Computed values

Pb2SnIr3 (R32, no. 155) by SCAN+rVV10 → average volume per atom 19.9 Å3/atom
TiSiN2O (Cc, no. 9) by PET-OMAD-S (machine-learned potential) → average volume per atom 14.1 Å3/atom
A15 Cr3Pt (Pm-3n) by PET-MAD-S 1.6 (machine-learned potential) → average volume per atom 12.5 Å3/atom [observed: volume 13.03 Å³/atom (diffraction)]
Pt2TaS3Te2Se (Cm, no. 8) by r²SCAN+D3(BJ) → average volume per atom 22.0 Å3/atom
MoPAs (Cmc21), -0.75% biaxial strain in the (001) plane by hybrid DFT (HSE06) → average volume per atom 15.3 Å3/atom
Ni5ZrAs (P4/mmm, no. 123) by DFT (r2SCAN) → average volume per atom 13.1 Å3/atom
YPd2Al (P63/mmc), at 9 GPa by PET-OMAD-S (machine-learned potential) → average volume per atom 17.0 Å3/atom
Al2GaN3 (Imm2, no. 44) by DFT (PBEsol) → average volume per atom 10.8 Å3/atom